DFT results

Cr₂Sb₂Sr [P3̄m1, #164] | PET-OMat-S (machine-learned potential) | bulk modulus: 44 GPa
CuS₃Y₂ [P3̄m1, #164] | SevenNet-l3i5 (machine-learned potential) (remark: without LO-TO splitting) | highest zone-center phonon: 292 cm-1
GePt₂Si [Cm, #8], constrained to the Sn₂GeSi lattice | LDA (remark: doubtful) | mean Fermi velocity: 6.857 10⁵ m/s
1T-HfS₂, -1.5% strain applied along the [112̄0] axis | SOGGA11-X | calculated band gap: 3.39 eV [experimental value: unstrained HfS2 (CdI2-type layered hexagonal, P-3m1): band gap 2.01 eV (single crystal, 300 K, optical absorption)]
MoN₅Ta₂W₂ [P3m1, #156], +0.8% strain applied along the [0001] axis | LDA | volume: 10.2 Å³/atom
MoTa₄ [R3̄m, #166] | HSE | density of states within about 0.2 eV of the Fermi level: 0.835 states/eV per atom | shear modulus (Hill average): 78.11 GPa | Young's modulus (Hill average): 209.1 GPa | elastic constant C11: 312.1 GPa | elastic constant C12: 178.9 GPa | elastic constant C13: 152.1 GPa
AsNO [Cc] | r²SCAN | density: 3.881 g/cm³ | mean distance to the nearest neighbour: 1.742 Å | lattice constant a: 7.024 Å | lattice constant b: 7.070 Å | lattice constant c: 4.887 Å | β of the conventional cell: 132.3 °
C₃Mo₂NbW₃ [P3m1, #156] | revTPSS | density of states within about 0.2 eV of the Fermi level: 0.463 states/eV per atom
C₄Sn₂TiV [P3m1, #156] | optPBE-vdW | density of states within about 0.2 eV of the Fermi level: 0.390 states/eV per atom
NaP₃ [I4/mcm, #140] | r²SCAN (remark: without LO-TO splitting) | highest zone-center phonon: 799 cm-1
FrI₂K [R3̄m, #166], +3% equibiaxial strain in (0001) | BEEF-vdW | volume: 57.6 Å³/atom
Mg₂OS₃ [P2₁, #4] | GGA-PBEsol | mean electronic relative permittivity: 6.052 | long-wavelength refractive index (mean over directions): 2.460